First-principles data

EuNiGe3 (space group I4mm)
functional: r²SCAN
calculated bandgap energy: 0.00 eV
expt.: band gap 0 eV (metallic, no gap)

V4CrNi (space group P4/mmm)
functional: r²SCAN
calculated bandgap energy: 0.00 eV

Tl3Sm2TbS6 (space group #12)
functional: HSE06
remark: 4f levels left out
calculated bandgap energy: 2.21 eV

CaZr(AsO4)2 (space group #12)
functional: HSE06
calculated bandgap energy: 4.95 eV

Co3P6O20 (space group #20)
functional: HSE06
calculated bandgap energy: 1.53 eV

Rb2LiCmI6 (space group Fm-3m)
functional: HSE06
calculated bandgap energy: 4.02 eV

FrMgAuS2 (space group #67)
functional: HSE06
calculated bandgap energy: 2.92 eV

TlCoSbF6 (space group #143)
functional: HSE06
calculated bandgap energy: 4.81 eV